When a sheet of MnSb2F12 in P-1 (1 layer) is calculated with r2SCAN+rVV10, the magnetic moment per atom is 0.33 Bohr magnetons per atom.

When Y3FeCu in P63/m is calculated with PBE+rVV10L, the magnetic moment per atom is 0.03 Bohr magnetons per atom.

When CoRu in R-3m is calculated with LDA, the magnetic moment per atom is 0.00 Bohr magnetons per atom.

We ran GGA-PBE on a thin (110)-oriented layer of NiPd (thickness ≈ 8 Å, indexed as {100} in the underlying cubic cell, Cu substituted for the outermost Ni) and found that its magnetic moment per atom is 0.31 Bohr magnetons per atom.

We ran r²SCAN on a 2D slab of CdI2-type iron(II) bromide (2-layer slab) and found that its magnetic moment per atom is 1.33 Bohr magnetons per atom.

We ran r²SCAN on MnCoP in P-62m and found that its magnetic moment per atom is 1.04 Bohr magnetons per atom. Measurements on MnCoP (Pnma) find a net moment of 1.01 μB/atom (from the magnetisation).

We ran PBE+rVV10L on the TiAl3-type VPd3 (100) surface (5.7 Å slab) and found that its magnetic moment per atom is 0.40 Bohr magnetons per atom.

We ran AM05 on karelianite (vanadium sesquioxide) and found that its magnetic moment per atom is 0.44 Bohr magnetons per atom.

We ran GGA-PBEsol on the Fe3Ge2 (11-20) surface in P-6m2 (7.9 Å slab) and found that its magnetic moment per atom is 1.12 Bohr magnetons per atom.

We ran GGA-PBEsol on the (110) surface of Ni in Fm-3m (7.3 Å film) and found that its magnetic moment per atom is 0.66 Bohr magnetons per atom.

When RuFe2 in Fmmm is calculated with GGA-PBEsol, the magnetic moment per atom is 1.92 Bohr magnetons per atom.

When the iron trigallide (001) surface in P42/mnm (9.7 Å slab) is calculated with GGA-PBEsol, the magnetic moment per atom is 0.19 Bohr magnetons per atom.

We ran GGA-PBE on the (001) surface of AuCuFe2Bi2 in P-4m2 (22.7 Å film) and found that its magnetic moment per atom is 0.86 Bohr magnetons per atom.

We ran GGA-PBEsol on W2Co3Ir in R-3m and found that its magnetic moment per atom is 0.36 Bohr magnetons per atom.

We ran AM05 on FeNi2 in I4/mmm and found that its magnetic moment per atom is 1.28 Bohr magnetons per atom. As measured, FeNi2 (alloy, Fm-3m) has a saturation moment per atom of 1.444 μB (2 K, SQUID).

We ran r²SCAN on a thin (110)-oriented layer of Mn2PdNi (about 8 Å thick, orientation given in the ordered crystal's axes, with cobalt in place of the outermost manganese) and found that its magnetic moment per atom is 1.73 Bohr magnetons per atom.

We ran GGA-PBEsol on the (100) surface of Fe2GaN in P21 (8.1 Å film) and found that its magnetic moment per atom is 0.56 Bohr magnetons per atom.

When a thin (10-10)-oriented layer of chromium monotelluride (approximately 10 Å thick) is calculated with LDA, the magnetic moment per atom is 1.80 Bohr magnetons per atom.

When the bcc iron (111) surface in Im-3m (5.6 Å slab) is calculated with AM05, the magnetic moment per atom is 2.52 Bohr magnetons per atom.

When Co2AlFe in P4/mmm is calculated with PW91, the magnetic moment per atom is 1.22 Bohr magnetons per atom. When Co2AlFe (Fm-3m) is measured, the saturation moment per atom is 1.32 μB (low temperature compared to Tc, SQUID magnetometry).

We ran LDA on the face-centered cubic cobalt (110) surface (5.0 Å slab) and found that its magnetic moment per atom is 1.70 Bohr magnetons per atom.

We ran GGA-PBE on gamma′-Fe4C in Pm-3m and found that its magnetic moment per atom is 1.62 Bohr magnetons per atom.

When a 2D slab of nickel phosphorus trisulfide in C2/m (2-layer slab) is calculated with PBE+D3(BJ) (remark: not the ground state; doubtful: the smearing may have much effect on the result), the magnetic moment per atom is 0.39 Bohr magnetons per atom.

When a thin (001)-oriented layer of Sr2FeO4 (about 12 Å thick, orientation given in the ordered crystal's axes, with cadmium in place of the outermost strontium) is calculated with GGA-PBEsol, the magnetic moment per atom is 0.46 Bohr magnetons per atom.